Simulation summary

## W₂CoNi (110) (Pmmm), 10.9-Å-thick slab
PBE results
calculated band gap: 0.00 eV

## YAl₄N₅ (100) (C2/m), 4.3-Å-thick slab
HSE06 results
work function φ: 5.13 eV

## W2GeSi3 (P4mm), (110) surface, 6.9 Å film
rev-vdW-DF2 results
remark: doubtful
near-Fermi-level density of states (DOS, window half-width ≈ 0.2 eV): 0.649 states/eV per atom

## rock-salt lead(II) telluride (001) (Fm3̄m), 16.4-Å-thick slab
LDA results
calculated direct band gap: 0.818 eV
measured: bulk PbTe (rocksalt, Fm-3m): smallest direct gap = 0.32 eV (300 K)

## Cs2Rb2Cl3Br (Pmm2), neutral Rb interstitial, under +0.8% of biaxial strain in the (100) plane ({110} on the underlying tetragonal axes), 32-atom cell
PBE+D3 results
remark: doubtful
total magnetic moment per cell: 0.000 μ_B
max. atomic spin moment m_s: 0.000 μ_B

## bcc Fe (Im-3m), (111) surface, 5.7 Å film
PBEsol results
total magnetic moment per atom: 2.67 Bohr magnetons per atom

## SnReS₃Se (P3m1), W substitutional on Sn (WSn), site fraction 1/4
SCAN results
remark: doubtful: it includes the strain energy of another functional's geometry
substitution energy E_sub: -1.05 eV

## HZO (P4̄m2)
PBE results
calculated largest eigenvalue gap in the neighborhood of the Fermi level: 4.288 eV
calculated energy gap between occupied and unoccupied states: 4.288 eV

## In₂Ga₄P₂Sb₃As (P1)
r2SCAN results
orientationally averaged effective hole mass (harmonic average): 0.088 m_0
alloy formation enthalpy from the Imm2 parent compounds InGa₂PAs₂ and InGa₂PSb₂: 9.495 meV atom⁻¹

## yttrium dialuminide (Fd3̄m), Ga substitutional on Al (GaAl), site fraction 1/16
PBE results
a-axis length: 7.868 angstrom
mean dopant-site bond length (CN = 6): 2.792 angstrom
volume change per atom: -0.251 %

## Ga₄AlPAs₄ (Imm2)
HSE06@PBE results
calculated direct band gap: 1.759 eV

## antimony, (0001)-oriented slab, thickness ≈ 7 Å, As substituted for the outermost Sb
LDA+SOC results
remark: doubtful
work function φ: 5.22 eV

## Ge₂SiN₄ (P2₁/m), Al substitutional on Ge (AlGe) (site 2 of 2), site fraction 1/8
HSE06 results
calculated largest eigenvalue gap in the neighborhood of the Fermi level: 3.628 eV
calculated energy gap between occupied and unoccupied states: 0.000 eV
total magnetic moment per cell: 1 μ_B
max. atomic spin moment m_s: 0.218 μ_B

## trigonal iridium ditelluride, neutral Ir vacancy (VIr), Ir-rich environment, 27 atoms per supercell
LDA results
remark: doubtful: it includes the strain energy of another functional's geometry
energy of formation: 1.05 eV

## ScGaAl2Se6 (R3), neutral Xe interstitial, 40-atom cell
r2SCAN results
max. displacement of host atoms: 2.972 angstrom

## Si₆BiGe₅ (P1), middle pair
MACE-MPA-0 (machine-learned potential) results
energy change ΔE on forming the pair from isolated defects: -0.286 eV

## calcite (calcium carbonate)
HSE06@PBE results
calculated band gap: 7.23 eV

## CuAlCr4S8 (I-4m2)
PBE0 results
calculated largest eigenvalue gap in the neighborhood of the Fermi level: 2.238 eV
calculated energy gap between occupied and unoccupied states: 2.238 eV
max. atomic spin moment m_s: 2.826 μ_B
measured: CuAlCr4S8 (orthorhombic distorted breathing pyrochlore, Imm2): ordered moment = 2.2 μB (for Cr, 2 K, powder neutron diffraction)

## lanthanum copper oxyselenide (P4/nmm), As substitutional on Se (AsSe), site fraction 1/8
PBE results
a-axis length: 4.073 angstrom
unit-cell edge length c: 8.882 angstrom
mean dopant-site bond length (CN = 4): 2.435 angstrom
volume change per atom: 0.233 %

## tetragonal zirconium dioxide
rigid-ion Morse (force field) results
remark: doubtful
volume per atom: 11.0 Å3/atom
measured: volume = 11.13 Å³/atom (diffraction)

## BeTiB (112̄0) (P6̄m2), 8.2-Å-thick slab
PBE results
E_surf: 3.32 J/m^2

## NbMo₂CN₂ (P3m1), neutral Mo vacancy (VMo) (next to 6 N), 24-site supercell
PBE results
near-Fermi-level density of states (DOS, window half-width ≈ 0.4 eV): 0.358 states/eV per atom

## CoNiAl₂ (Pmma)
PBE results
near-Fermi-level density of states (DOS, window half-width ≈ 0.2 eV): 0.548 states/eV per atom

## Cu2BiSbS4 (Pmn21)
r2SCAN results
remark: doubtful
m_e*: 0.61 m_0